DFT results

crystal	space group	system	functional	remark	result	expt.
trigonal Hf2ZrSSe5	P3m1	-	r2SCAN+D3(BJ)	without LO-TO splitting	ω_max(Γ) 304 1/cm	-
orthorhombic Ca4MgTe5	Immm	-	r2SCAN	-	a 4.441 Å; b 6.329 Å; c 22.26 Å; density ρ 4.368 g/cm³; mean nearest-neighbor separation 3.113 Å; shortest Mg–neighbor distance in the first coordination shell 3.028 Å	-
trigonal CdMg5S4Te2	P3m1	-	PBEsol+SOC	doubtful: it includes the strain energy of another functional's geometry	formation energy from the elements -1.04 eV per atom	-
trigonal TiNb5Al2C4	P3m1	-	PBEsol	-	near-Fermi-level density of states (DOS, window half-width ≈ 0.4 eV) 0.316 states/eV per atom; polycrystalline shear modulus in the Voigt-Reuss-Hill approximation 143.2 GPa; aggregate Young's modulus Y (VRH) 347.4 GPa; C11 397.3 GPa; C12 97.09 GPa; C13 124.5 GPa	-
AlB2P2As	I-4m2	-	HSE06	-	calculated bandgap energy 1.35 eV	-
monoclinic NaSnH	P21/m	-	PBEsol	-	mean atomic volume 20.8 Å^3/atom	-
monoclinic CaRuCdH6	Cm	on the lattice of BaRuCdH6	HSE06	-	calculated bandgap energy 2.62 eV	-
rhombohedral BeHgMg2Se4	R3m	on the lattice of BeHgMg2S4	HSE06	-	calculated bandgap energy 2.11 eV	-
orthorhombic CsAlSe2	Ama2	-	EV93	-	ε∞ (isotropic average) 3.357; directionally averaged long-wavelength refractive index 1.832	-
HfSnS2	R-3m	-	HSE06	-	formation energy from the elements -1.16 eV per atom	-
rhombohedral Zr2V3Cr	R-3m	-	AM05	-	calculated bandgap energy 0.00 eV	-
rhombohedral K3Ag3As2	R-3m	-	LDA	-	mean atomic volume 25.3 Å^3/atom	volume 27.64 Å³/atom (diffraction)
triclinic GePb2Si2C4Sn	P1	+1% uniaxial strain along [001], other dimensions held	HSE06	-	min. optical phonon freq. at Γ (imag. as negative) 91.19 1/cm	-
tetragonal AuInS2	P42/m	-	r2SCAN	doubtful	mh* (harmonic average over directions) 1.153 m₀	-
cubic TiAuAl	F-43m	-	r2SCAN	-	mean atomic volume 18.6 Å^3/atom	-
rhombohedral HgBe3S3Se	R3m	-	vdW-DF2	-	calculated minimum direct band gap 0.828 eV	-